DFT results

PET-MAD-S 1.6 (machine-learned potential) run on AlCo2Ga (space group P4/mmm, No. 123), +0.8% biaxial strain in the (100) plane finished: wavenumber of the lowest-lying optical phonon at the Brillouin zone centre (negative if imaginary) = 192.5 cm^-1
PET-OMat-S+D3(BJ) (machine-learned potential) run on C2SiZr (space group P3m1, No. 156), P3m1 order with 12% unlike pairs finished: enthalpy of formation = -0.09 eV per atom
DFT (PBE) run on AsGaInSb (space group P3m1, No. 156), -3.6% biaxial strain in the (0001) plane, other dimensions held finished: mean nearest-neighbor separation = 2.592 angstrom, shortest bond length from As to its first coordination sphere = 2.539 angstrom, largest As–ligand distance in the first coordination shell = 2.636 angstrom
DFT (PBEsol) run on Sb (space group Pm-3m, No. 221), at 3 GPa finished: average vF = 16.44 10⁵ m/s
SCAN run on CMo2N3Nb2 (space group P3m1, No. 156) finished: electronic density of states near the Fermi level (within about 0.2 eV) = 0.251 states/eV per atom
MACE-MPA-0 (machine-learned potential) run on HfO8Si3 (space group C2/m, No. 12) finished: enthalpy of formation = -2.91 eV per atom
PET-OMat-S (machine-learned potential) run on MoNi2W (space group Pmm2, No. 25), +1.6% biaxial strain in the (100) plane, other dimensions held finished: strain energy per atom = 10.66 meV per atom, mean in-plane stress σ∥ (positive = tensile) = 7.985 GPa
hybrid DFT (HSE06) run on CaO2Zn (space group P3m1, No. 156) finished: calculated Eg^dir = 2.989 eV
SCAN run on AlGa2N5Sc2 (space group I4mm, No. 107), on the lattice of Sc2In2AlN5 finished: calculated energy gap = 1.05 eV
DFT (PBE) run on AlInMgO4 (space group R3m, No. 160), +2% uniaxial strain along [1-100], other dimensions held (remark: doubtful) finished: hole effective mass (harmonic mean over directions) = 2.772 m₀
PET-OMat-S (machine-learned potential) run on CTiV (space group P3m1, No. 156) finished: C44 = 36.31 GPa, isotropic Poisson ratio (VRH) = 0.346, longitudinal wave velocity of the polycrystalline aggregate = 7.039 km s⁻¹, transverse wave speed cT in a polycrystalline solid = 3.419 km s⁻¹, Debye temperature ΘD from the average sound velocity = 499.9 K
MACE-MPA-0 (machine-learned potential) run on Al2GeO6Sn (space group R3, No. 146) finished: V/N = 10.6 Å^3/atom
PBE+D3(BJ) run on Se2Si (space group P-3m1, No. 164) finished: enthalpy of formation = -0.36 eV per atom; vs expt.: Se2Si (Ibam): formation enthalpy -180 kJ/mol (298 K, thermochemical tables)
DFT (PBEsol) run on GaO3Sc (space group R3, No. 146) finished: lattice parameter a = 5.239 angstrom, unit-cell edge length c = 13.90 angstrom, density = 4.905 g/cm³, mean nearest-neighbor separation = 1.977 angstrom
MACE-MPA-0 (machine-learned potential) run on HfSe6Zr2 (space group P-3m1, No. 164) (remark: doubtful: it relaxed to a cell whose proportions differ from the given one's by over 8%) finished: enthalpy of formation = -1.03 eV per atom
revPBE run on CGeSi2 (space group R3m, No. 160), +1.5% uniaxial strain along [11-20], other dimensions held finished: electronic density of states near the Fermi level (within about 0.2 eV) = 0.200 states/eV per atom